Calculated properties

Measurements on FeVO4 (Cmcm) find a volume of 11.86 Å³/atom (diffraction).
Task: estimate the PBE result for FeVO4 (Cmmm).
Answer: volume 9 Å³/atom

Task: estimate the PBE+D3(BJ) result for ordered HfS₀.₅SeTe₀.₅ (P3m1) (at 0.5 GPa).
Answer: volume 24 Å³/atom

Task: estimate the PBEsol result for Hf3ZrO8 (Amm2) (-1% uniaxial strain along [001]).
Answer: volume 11 Å³/atom

Task: estimate the PBEsol result for Si2 Ta3 Zr1 (Pmc2₁) ((001) in-plane biaxial strain of -1.5%).
Answer: volume 16 Å³/atom

Task: estimate the PBE result for GaAl2P3 (Cmc21) (Cmc21 order with 33% unlike pairs).
Answer: volume 21 Å³/atom

Experiment gives unstrained NiGe (Pnma) a volume of 13.40 Å³/atom (diffraction).
Q: What does LDA give for orthorhombic nickel germanide ([010] axis strained uniaxially by -1%)?
A: The volume is 13 Å³/atom.

Q: What does PET-OMAD-S (machine-learned potential) give for Hf2NbN3 (P-3m1) (+3% uniaxial strain along [0001])?
A: The volume is 11 Å³/atom.

Q: What does EAM (force field) give for Co2 Fe3 Ni1 (P4/mmm) ((100) in-plane biaxial strain of -0.5%)?
A: The volume is 11 Å³/atom.

Task: estimate the MACE-MPA-0 (machine-learned potential) result for NaBiTe2 (I41/amd).
Answer: volume 33 Å³/atom

Experiment gives Bi1 Zr1 (Cmcm) a volume of 24.80 Å³/atom (293 K, diffraction).
Q: What does r²SCAN give for Bi1 Zr1 (P6₃/mmc)?
A: The volume is 27 Å³/atom.

Q: What does vdW-DF-C09 give for ruthenium tetroxide (C2/c)?
A: The volume is 14 Å³/atom.

Task: estimate the PBEsol result for C2 V1 W1 (Pmm2) ((001) in-plane biaxial strain of +3%).
Answer: volume 10 Å³/atom